Calculated properties

formula & symmetry & system & functional & remark & result & measured \\
\hline
Pd8Te & I4/mmm & (110) surface, 11.7 Å film & DFT (r2SCAN) & - & workfunction 4.92 eV & - \\
monoclinic gallium monochloride & C2/m & 2D slab, 3 ML & HSE06+D3 & - & me* 0.51 m_0 & - \\
Ba4IrCuZn2 & P-6m2 & (11-20) surface, 11.1 Å film & GAM & - & workfunction 2.57 eV & - \\
cubic VMnFeAl & F-43m & Ge_Al defect, 1 in every 8 substituted & SCAN+rVV10 & doubtful: it includes the strain energy of another functional's geometry & ΔE_sub -0.02 eV & - \\
orthorhombic TiMo(010) surface & Pmmn & thickness t = 6.7 Å & DFT (PBEsol) & - & average DOS within approximately ±0.2 eV of the Fermi level 1.331 states/eV per atom & - \\
HfTi2Ga2 & P4/mbm & (100) surface, 7.2 Å film & DFT (PBEsol) & - & workfunction 4.01 eV & - \\
monoclinic RbEuAsS₃ & P2₁/c & - & hybrid DFT (HSE06) & - & calculated largest gap near EF 1.906 eV; calculated E_gap (HOMO-LUMO) 1.906 eV; largest local spin magnetic moment μ_spin 6.914 μB & band gap 2.0 eV \\
trigonal V₂CoNi₂Si₄(11-20) surface & P3m1 & thickness t = 7.5 Å & r2SCAN+rVV10 & doubtful: it includes the strain energy of another functional's geometry & surface energy γ 1.96 J/m^2 & - \\